Calculated properties

DFT (PBE) predicts that the (100) facet of Mn1 P1 [Pnma, orthorhombic] (10.3 Å film) has a magnetic moment per atom of 0.90 μ_B/atom.

DFT (PBE) gives the (001) facet of bcc Fe (9.9 Å film) a magnetic moment per atom of 2.55 μ_B/atom.

r2SCAN+rVV10 predicts that Co1 F4 Ni1 [Cmmm, orthorhombic] has a magnetic moment per atom of 0.83 μ_B/atom.

DFT (PBE) gives Co1 Hf1 Ni1 Si2 [I-4m2, tetragonal] a magnetic moment per atom of 0.15 μ_B/atom.

DFT (PBE) gives Co1 Fe1 [P-6m2, hexagonal] a magnetic moment per atom of 2.06 μ_B/atom. In experiments on Co1 Fe1 (Pm-3m), the saturation moment per atom is 2.42 μB (ordered alloy).

DFT (PBEsol) gives the (010) surface of Ru4CoNiAl6 [Cmmm] (6.2 Å film) a magnetic moment per atom of 0.00 μ_B/atom.

DFT-LDA predicts that the (110) facet of Au1 Mn1 Zn2 [P4/mmm, tetragonal] (7.8 Å film) has a magnetic moment per atom of 0.79 μ_B/atom.

DFT (PBEsol) predicts that Cl3 Cs1 Ti1 [Pm-3m, cubic] (remark: not the ground state) has a magnetic moment per atom of 0.40 μ_B/atom.

RPBE gives Mn1 Os1 Ti2 [Fm-3m, cubic] a magnetic moment per atom of 0.16 μ_B/atom.

DFT (r2SCAN) gives TiFeB2 [Pmn21] (remark: not the ground state) a magnetic moment per atom of 0.47 μ_B/atom.

DFT (PBEsol) gives the (110) surface of CsCl-type GdCd [Pm-3m] (5.3 Å film) a magnetic moment per atom of 3.85 μ_B/atom.

hybrid DFT (HSE06) predicts that the (110) surface of VNbO4 [I41md] (4.7 Å film) has a magnetic moment per atom of 0.33 μ_B/atom.

DFT (PBE) gives Fe1 Ni1 [R-3m, rhombohedral] a magnetic moment per atom of 1.58 μ_B/atom. Measurements on Fe1 Ni1 (alloy, Fm-3m) find a saturation moment per atom of 1.64 μB (magnetic induction).

vdW-DF predicts that the (0001) facet of Co1 Ni2 [P-3m1, trigonal] (18.0 Å film) has a magnetic moment per atom of 1.00 μ_B/atom.

DFT (PBEsol) predicts that a thin film exposing the (100) face of Co1 Fe4 (about 11 Å thick ({211} on the underlying cubic axes), with Ru for the outermost Fe) has a magnetic moment per atom of 1.93 μ_B/atom.

DFT-LDA predicts that the (110) facet of Fe1 Ni2 Pt1 [Pmmm, orthorhombic] (6.2 Å film) has a magnetic moment per atom of 1.13 μ_B/atom.

DFT (r2SCAN) predicts that the (001) facet of Ni2 Pt1 [Immm, orthorhombic] (3.9 Å film) has a magnetic moment per atom of 0.73 μ_B/atom.

DFT-LDA predicts that Co1 Fe2 Pd1 [P4/mmm, tetragonal] has a magnetic moment per atom of 1.87 μ_B/atom.

DFT (r2SCAN) gives Au3 Co1 Th2 [P-6m2, hexagonal] a magnetic moment per atom of 0.23 μ_B/atom.

DFT (r2SCAN) gives Be3 Mn1 [Pm-3m, cubic] a magnetic moment per atom of 0.31 μ_B/atom.

DFT (PBEsol) gives the (110) facet of Al2 Mn1 Ni1 [P4/mmm, tetragonal] (5.9 Å film) a magnetic moment per atom of 0.74 μ_B/atom.

DFT (PBE) gives Ga2 Mn1 Ti1 [Pmmm, orthorhombic] a magnetic moment per atom of 0.57 μ_B/atom.

DFT (PBEsol) predicts that a thin film exposing the (001) face of Co1 O1 (about 12 Å thick, with Mg for the outermost Co) has a magnetic moment per atom of 1.00 μ_B/atom.

DFT (PBEsol) predicts that D022 VPd3 has a magnetic moment per atom of 0.09 μ_B/atom.

revPBE predicts that the (100) facet of As1 Fe1 Li1 [P4/nmm, tetragonal] (7.6 Å film) has a magnetic moment per atom of 0.62 μ_B/atom.

RPBE gives MnVO4 [Cmmm] a magnetic moment per atom of 0.66 μ_B/atom.

hybrid DFT (HSE06) predicts that Nb1 S6 Sn1 V1 [Cm, monoclinic] has a magnetic moment per atom of 0.22 μ_B/atom.

DFT (PBE) predicts that YNi3Rh2 [P6/mmm] has a magnetic moment per atom of 0.30 μ_B/atom.

hybrid DFT (HSE06) gives the (010) surface of Zr4CrN5 [Immm] (4.5 Å film) a magnetic moment per atom of 0.23 μ_B/atom.

DFT (r2SCAN) predicts that the (11-20) surface of NiAs-type CrSb [P63/mmc] (4.0 Å film) has a magnetic moment per atom of 1.50 μ_B/atom.

DFT (r2SCAN) predicts that the (010) facet of C1 Cr1 N3 Ti3 [Cm, monoclinic] (4.5 Å film) has a magnetic moment per atom of 0.24 μ_B/atom.

DFT (r2SCAN) gives the (11-20) facet of Cr1 Sb2 Ti1 [P-3m1, trigonal] (4.0 Å film) a magnetic moment per atom of 1.00 μ_B/atom.